First-principles data

* trigonal TaMoS2Se2 [P3m1, no. 156], substitutional Sc impurity at the Ta site, 1-in-4 replacement: PBE+D3(BJ) lattice constant a 3.314 Å, lattice constant c 12.34 Å, mean distance from the doped site to its 6 nearest neighbours 2.577 Å, change in volume per atom 1.381 %
* tetragonal TlInSe2 [I4/mcm]: HSE06@PBE calculated band gap 0.9 eV [experiment: band gap = 1.1 eV]
* tetragonal ZrTiN2 (110) surface [P4/mmm, no. 123], 11.0 Å thick film: DFT-PBEsol surface energy 1.5 J/m2
* hexagonal BN [P-6m2, no. 187], neutral Li at an interstitial site, supercell size: 48 atoms: mBJ (remark: doubtful) calculated widest gap near the Fermi level 4.472 eV [experiment: undoped BN (P-6m2): optical gap = 6.04 eV (deep-UV cryogenic micro-photoluminescence of the exciton)]
* tetragonal RbPb2I5 [I4/mcm, no. 140], substitutional Se impurity at the I site (4-fold site), Se doping level: 10%: DFT (LDA) calculated widest gap near the Fermi level 1.566 eV, calculated gap between filled and empty levels 0.037 eV
* InAl2PAs2 [Cm]: SevenNet-0+D3(BJ) (machine-learned potential) lowest optical phonon at the zone centre (negative if imaginary) 73.55 cm⁻¹
* cubic LaB12 (001) surface [Fm-3m, no. 225], 7.6 Å thick film: PBE+rVV10L (remark: doubtful: it includes the strain energy of another functional's geometry) surface energy 3.6 J/m2
* SrCaCd4P4 [C2/m], neutral Cd vacancy (site 1 of 2), 30-atom cell: DFT (r2SCAN) mean outward shift of the defect site's first shell of neighbours 0.023 Å, largest shift of a host atom 0.254 Å
* orthorhombic BaCl2 [Pnma, no. 62], neutral missing Cl atom (12-fold site), supercell size: 24 atoms: DFT-PBEsol net spin moment of the cell 1 μB, largest spin moment on one atom 0.038 μB
* ε-TaN [P-62m, no. 189]: DFT-PBEsol volume 11 Å³/atom [experiment: volume = 11.34 Å³/atom (diffraction)]
* tetragonal ZrCoNiSi2 [I-4m2, no. 119], substitutional Hf impurity at the Zr site, 1-in-5 replacement: DFT (r2SCAN) density of states within about 0.4 eV of the Fermi level 0.425 states/eV per atom, spin polarisation near the Fermi level 4.75 %, largest spin moment on one atom 0.883 μB
* orthorhombic Ta2WMoP4 [Amm2, no. 38], neutral missing Ta atom (site 1 of 2), 24 atoms per supercell, pure elements as reference: PET-MAD-S 1.6 (machine-learned potential) formation energy 2.3 eV
* tetragonal SrPd2As2 (100) surface [I4/mmm, no. 139], 8.7 Å thick film: DFT (LDA) (remark: doubtful: it includes the strain energy of another functional's geometry) surface energy 1.0 J/m2
* tetragonal K2PdF4 [I4/mmm, no. 139]: PET-MAD-S 1.6 (machine-learned potential) volume 17 Å³/atom
* monoclinic In4TeSeS2 [Cm, no. 8], nanosheet, 3L: HSE06@PBE (remark: doubtful) electron affinity 4.2 eV
* orthorhombic TaNbW2Mo2 [Amm2, no. 38]: DFT-PBEsol volume 16 Å³/atom
* monoclinic TiSiO4 [C2, no. 5]: hybrid DFT (HSE06) calculated widest gap near the Fermi level 5.402 eV, calculated gap between filled and empty levels 5.402 eV
* TiPdSi2 [Pmn21]: PET-MAD-S 1.6 (machine-learned potential) (remark: without LO-TO splitting) highest zone-center phonon 377 cm-1
* monoclinic HfSnSe4 [P2/m, no. 10], nanosheet, 1L: DFT-PBE density of states within about 0.2 eV of the Fermi level 0.198 states/eV per atom
* monoclinic Li2Au5 (110) surface [C2/m, no. 12], 8.0 Å thick film: DFT-PBEsol mean distance to the nearest neighbour 2.701 Å, distance between the film's outermost nuclei 7.297 Å, shortest distance between two atoms 2.664 Å
* trigonal InAlSb2 [P3m1, no. 156], substitutional Se impurity at the Sb site (site 5 of 6), 1-in-18 replacement: DFT-PBEsol lattice constant a 4.480 Å, lattice constant c 21.97 Å, mean distance from the doped site to its 4 nearest neighbours 2.691 Å, change in volume per atom -0.192 %
* rhombohedral MgZnTe2 (11-20) surface [R3m, no. 160], 8.8 Å thick film: DFT (LDA) ionization potential 5.7 eV
* stannite Cu2HgSiTe4 [I-42m], neutral Cu-on-Hg antisite, 32-atom cell: PBE+D3(BJ) calculated gap between filled and empty levels 0.000 eV
* rhombohedral GeSi2N4 [R3m, no. 160], substitutional C impurity at the N site (site 4 of 4), 1-in-16 replacement: DFT-PBE substitution energy 3.5 eV